First-principles data

## O8Sn3Zr (space group P2)
B3LYP results
computed minimum direct energy gap: 4.138 eV

## Y2CdZrO6 (space group P21/c)
DFT-PBEsol results
computed minimum direct energy gap: 1.917 eV

## tin dioxide (space group P4_2/nmc)
GW (G0W0@LDA) results
computed minimum direct energy gap: 2.503 eV
experiment: SnO2 (P42/mnm): band gap = 3.54 eV

## GaInO6Y2 (space group P-6m2)
DFT-PBE results
computed minimum direct energy gap: 2.711 eV

## Ba2BrN (space group R-3m)
DFT-PBE results
computed minimum direct energy gap: 1.146 eV

## Ba3SrO4 (space group Pm-3m), +1.5% shear strain between [110] and [001]
RPBE results
computed minimum direct energy gap: 2.470 eV

## alpha-cadmium sulfate (space group Pmn2_1)
PW91 results
computed minimum direct energy gap: 3.645 eV

## Ga3AlP2As2 (space group Cm)
GW (G0W0@PBE) results
computed minimum direct energy gap: 1.849 eV

## GeO6Si2 (space group C222)
DFT-PBEsol results
computed minimum direct energy gap: 4.403 eV

## Ca2O6SnTe (space group C2/m), at the lattice parameters of Ca2TiTeO6
DFT-PBE results
computed minimum direct energy gap: 2.197 eV

## In3P2As (space group P3m1), -0.5% biaxial strain in the (0001) plane
hybrid DFT (HSE06) results
computed minimum direct energy gap: 0.990 eV

## bismuth selenide (space group Pnma)
PBE+D3(BJ) results
computed minimum direct energy gap: 0.922 eV
experiment: Bi2Se3 (quintuple-layer structure, R-3m): band gap = 0.3 eV (ARPES)

## CuAu-ordered AlGaN2, shear strain of +1.5% between the [110] and [001] directions
GW (G0W0@PBE) results
computed minimum direct energy gap: 4.053 eV

## tetragonal germanium dioxide, under 4 GPa pressure
GW (G0W0@PBE) results
computed minimum direct energy gap: 4.317 eV
experiment: GeO2 (rutile, P42/mnm) at ambient pressure: band gap = 4.68 eV (10 K, optical absorption)

## Ge2SSe3Sn2 (space group Pm), under biaxial strain of -3% in the (001) plane
PBEsol0 results
computed minimum direct energy gap: 1.633 eV

## 2H delafossite copper aluminum oxide, biaxially strained by -3.6% in the (0001) plane, cell otherwise fixed
GW (G0W0@PBE) results
computed minimum direct energy gap: 3.349 eV

## spinel CdGa2O4 (space group Fd-3m), +1% biaxial strain in the (001) plane
RPBE results
computed minimum direct energy gap: 1.966 eV
experiment: unstrained CdGa2O4 (Fd-3m): band gap = 3.5 eV (powder, diffuse reflectance)

## cubic lead zirconate, Pm-3m starting model
DFT-PBE results
computed minimum direct energy gap: 2.438 eV

## O5Pb3Zr (space group I4/mcm), at the lattice parameters of Pb3TiO5
WC results
computed minimum direct energy gap: 1.960 eV

## CdSeTeZn (space group P3m1)
DFT (r2SCAN) results
computed minimum direct energy gap: 0.402 eV

## S3SeSn2, sheet, under an in-plane biaxial strain of +1.5%
DFT (r2SCAN) results
computed minimum direct energy gap: 1.591 eV

## CaLaO4Sc (space group I4mm)
DFT (r2SCAN) results
computed minimum direct energy gap: 2.856 eV

## CsGeCl3 (space group R3m)
DFT-PBE results
computed minimum direct energy gap: 1.296 eV

## zincblende gallium arsenide
DFT (r2SCAN) results
computed minimum direct energy gap: 0.960 eV
experiment: band gap = 1.43 eV (bulk)